First-principles data

With r2SCAN+rVV10, we obtain for La6WO12 (R-3) a density ρ of 6.66 g cm⁻³, a signed distance to the hull of all other phases (positive above) of -9 meV atom⁻¹ and an E_coh per atom of 7.11 eV atom⁻¹.

With HSE06, we obtain for AgMg2GaSe4 (I-42m) a calculated min. direct gap of 2.49 eV.

Calculations on K3FeO3 (C2/m) with r2SCAN yield a compression modulus of 44 GPa.

With r2SCAN+rVV10, we obtain for CuSbS3 (R-3) an E_exf of 20.8 meV Å⁻².

With r2SCAN, we obtain for Tb2Al3Ge4 (Cmce) a cell volume per atom of 19.2 Å3/atom.

With r2SCAN+rVV10, we obtain for Sr4Mo3O10 (I4/mmm) a ΔH_f of -2.74 eV atom⁻¹.

With r2SCAN+rVV10, we obtain for BaCdF4 (Cmc21) a net spin moment of 0.00 μB/atom.

Calculations on Zr3Zn2O (P4132) with r2SCAN yield a ΔH_f of -1.13 eV atom⁻¹.

With r2SCAN, we obtain for La3BiS6 (R-3) a density ρ of 4.56 g cm⁻³, a signed distance to the hull of all other phases (positive above) of 45 meV atom⁻¹ and an E_coh per atom of 5.13 eV atom⁻¹.

With r2SCAN+rVV10, we obtain for beta-arsenic(III) telluride (R-3m) a cell volume per atom of 28.5 Å3/atom. When As2Te3 (C2/m) is measured, the volume is 28.35 Å³/atom (300 K, diffraction).

With r2SCAN, we obtain for FeGa (R-3m) a cell volume per atom of 13.3 Å3/atom. Measurements on FeGa (R-3m) find a volume of 13.33 Å³/atom (diffraction).

With r2SCANh, of the electrons alone, at long wavelengths, we obtain for chalcopyrite zinc silicon diarsenide a birefringence Δn of 0.023 and a refractive index of 3.195. As measured, ZnSiAs2 (I-42d) has a refractive index of 3.19 (chalcopyrite, at 10600 nm).

Calculations on BeSiSb2 (I-42d) with HSE06 yield a calculated min. direct gap of 1.33 eV.

With PBEsol, we obtain for the (100) NaB6 surface (Pm-3m) a WF of 2.79 eV.

With PBEsol, we obtain for the (10-11) Y2Ni3Ir surface (R-3m) (spin-paired calculation) a WF of 3.19 eV.

With HSE06's gap, shifted by Allen-Heine-Cardona theory (r2SCAN) and a learned potential's expansion (of a structure that only it relaxed), we obtain for chalcopyrite zinc tin diphosphide (I-42d) a band gap energy E_g at T = 300 K (phonons calculated with r2SCAN) of 1.58 eV.

Calculations on rock-salt strontia (Fm-3m) with r2SCAN+rVV10 yield a G-modulus of 61 GPa and a Young's modulus (Y) of 152 GPa. Experiment gives it a shear modulus of 58.7 GPa (300 K, Hill average of single-crystal elastic constants) and a Young's modulus of 143 GPa (cubic, polycrystal, 293 K).

Calculations on Na2ZnO2 (P21/c) with strained cells' levels (r2SCAN, without spin-orbit coupling) yield a deformation potential constant E_1 for electrons of 2.3 eV.

Calculations on Ag2PbS3 (P21/c) with r2SCAN yield a calculated band gap of 0.00 eV.

Calculations on ZrNbTc (P4/nmm) with r2SCAN yield a calculated band gap of 0.00 eV.

With r2SCAN+DMFT at 600 K with a fixed double counting, paramagnetic, with an assumed rate for phonons, we obtain for Mn4Fe2Ga3 (I4/mmm) (double counting: fixed, bands: r2scan, kelvin: 600) a paramagnetic ρ_DMFT(600 K) of 163 μΩ·cm and a paramagnetic DMFT Seebeck coefficient at 600 K of -5 μV K⁻¹.

With r2SCAN+rVV10, we obtain for ScRh6P4 (P-6) a cell volume per atom of 13.9 Å3/atom.

Calculations on Mg2HgTe3 (Cc) (wavelength: 355, thickness: 2000, diameter: 80, bias: 5, gap: HSE06, bands: semilocal, electron mobility: 380) with a device simulation on DFT inputs (remark: with an input set by hand) yield a photodiode electron mobility μ_n of 380.0 cm2/V·s.

Calculations on RhCu4 (I4/m) with anisotropic Eliashberg theory in r2SCAN yield a superconducting transition temperature from anisotropic Eliashberg theory in r2SCAN, including any correction for spin-orbit coupling of 0.0 K.